Computed values

DFT (PBEsol) gives Al₂NiCo (P4/mmm, no. 123) (biaxial ε_∥ = +1%, (001) plane) (remark: doubtful: a missing or small moment may come from starting with too little spin, or none) a DOS near E_F (about ±0.2 eV) of 0.642 states/eV per atom, a Fermi-surface average of v_F of 3.536 10⁵ m/s, an energy relative to the unstrained structure of 1.483 meV atom⁻¹ and a mean biaxial stress (tension positive) of 1.732 GPa.
MACE-MPA-0 (machine-learned potential) predicts that MnVZr (Imma, no. 74) (uniaxial strain ∥ [010]: +0.75%) has an energy relative to the unstrained structure of 0.414 meV atom⁻¹ and a uniaxial stress σ (positive in tension) of 1.170 GPa.
r2SCAN meta-GGA gives TaScO₄ (Pc, no. 7) (biaxial ε_∥ = -2%, (010) plane) an energy relative to the unstrained structure of 7.698 meV atom⁻¹ and a mean biaxial stress (tension positive) of -5.315 GPa.
PET-OMAD-S (machine-learned potential) gives MgHgSe2 (P-4m2) a bulk modulus B of 48 GPa.
DFT (PBEsol) predicts that NiPtCo₂Fe₂ (Amm2, no. 38) (+2.4% (010) biaxial strain, out-of-plane dimension fixed) has a magnetic moment of 1.63 μB/atom.
DFT (PBEsol) predicts that SnMg₂O₄ (Pbam, no. 55) has a formation energy per atom of -2.35 eV per atom.
r2SCAN meta-GGA predicts that TaK₃O₈ (I4̄2m, no. 121) (biaxial ε_∥ = +1.6%, (001) plane) (remark: doubtful) has a directionally averaged hole effective mass (harmonic mean) of 4.091 m₀.
DFT-LDA gives ordered In₀.₆Al₀.₄P (Imm2, no. 44) (remark: doubtful: it includes the strain energy of another functional's geometry) a formation energy per atom of -0.37 eV per atom.
LAK gives MoTaC₂ (P6̄m2, no. 187) a DOS near E_F (about ±0.2 eV) of 0.443 states/eV per atom and a Fermi-surface average of v_F of 5.748 10⁵ m/s.
DFT (PBE) predicts that TiSTe (P3m1) has a DOS near E_F (about ±0.4 eV) of 0.446 states/eV per atom.
DFT (PBEsol) gives ordered Cd₀.₅Zn₀.₅S₀.₅Se₀.₅ (Pmc2₁, no. 26) (uniaxially strained by +2.4% along [010], zero transverse strain) a computed energy gap of 0.85 eV. In experiments on Cd0.5Zn0.5S0.5Se0.5 (wurtzite, P63mc), the band gap is 2.45 eV (film, 300 K, optical transmission).
DFT (PBEsol) gives NiCu2Zn (P4/mmm) (at 1.5 GPa) a DOS near E_F (about ±0.2 eV) of 0.278 states/eV per atom, a Fermi-surface average of v_F of 6.378 10⁵ m/s, a direction-averaged Drude plasma frequency of 5.918 eV, an in-plane Drude plasma frequency of 6.531 eV, a c-axis Drude plasma frequency of 4.445 eV and a mean ρ_0 × λ over crystal directions of 11.24 10⁻¹⁶ Ω m².
r2SCAN meta-GGA predicts that TaHfC₂ (Cm, no. 8) (biaxial ε_∥ = -1%, (001) plane) has a volume of 11.5 Å³/atom.
DFT (PBEsol) predicts that Zn₂CdO₃ (P6₃mc, no. 186) has a unit-cell parameter a of 3.315 Å, a unit-cell edge length c of 16.50 Å, a density ρ of 6.159 g cm⁻³ and a nearest-neighbor distance averaged over all atoms of 1.990 Å.
DFT (PBEsol) predicts that ZnN₂O₆ (Pa3̄, no. 205) (biaxial ε_∥ = -3%, (110) plane) has a density ρ of 3.080 g cm⁻³, a nearest-neighbor distance averaged over all atoms of 1.349 Å, a shortest bond length from N to its first coordination sphere of 1.255 Å, a distance from nitrogen to the furthest atom in its first coordination sphere of 1.260 Å and a relative change in the (110) interplanar spacing of 3.143 %.
DFT (PBEsol) gives ordered GaP₀.₂₅As₀.₅Sb₀.₂₅ (R3m, no. 160) (biaxial ε_∥ = +1%, (0001) plane) an energy relative to the unstrained structure of 1.972 meV atom⁻¹ and a mean biaxial stress (tension positive) of 1.434 GPa.
PBE0@PBE predicts that 4H-SiC (at p = 8 GPa) has a computed energy gap of 3.82 eV. Experiment gives SiC (4H, P63mc) at ambient pressure a band gap of 3.3 eV.
DFT (PBE) predicts that GeSiO4 (C2) (remark: doubtful) has a directionally averaged hole effective mass (harmonic mean) of 3.485 m₀.
DFT (PBE) predicts that Pt₃FeCo₄ (I4/mmm, no. 139) has a density of states at the Fermi level of 1.191 states/eV per atom and a largest atomic spin magnetic moment of 2.988 μ_B.
DFT-LDA gives a sheet of GaSe (+0.5% uniaxial strain along a shortest lattice vector) an energy relative to the unstrained structure of 0.178 meV atom⁻¹ and a uniaxial stress (tension positive) of 0.379 N/m.
DFT (PBE) predicts that SiGe₂C (P4̄m2, no. 115) (uniaxial strain ∥ [100]: +1.5%) has a DOS near E_F (about ±0.2 eV) of 0.054 states/eV per atom, an energy relative to the unstrained structure of 1.979 meV atom⁻¹ and a uniaxial stress σ (positive in tension) of 2.494 GPa.
DFT (PBEsol) predicts that MoCrO₆ (P4/mmm, no. 123) has a formation energy per atom of -1.60 eV per atom.
DFT-LDA predicts that Ge₃C (R3m, no. 160) has a density ρ of 5.712 g cm⁻³, a nearest-neighbor distance averaged over all atoms of 2.107 Å, a unit-cell parameter a of 3.575 Å, a unit-cell edge length c of 18.12 Å and a mean bond length between the C site and its 4 nearest neighbours of 2.102 Å.
MACE-MPA-0+D3(BJ) (machine-learned potential) gives BaSrAs4O12 (P2/m) a volume of 13.3 Å³/atom.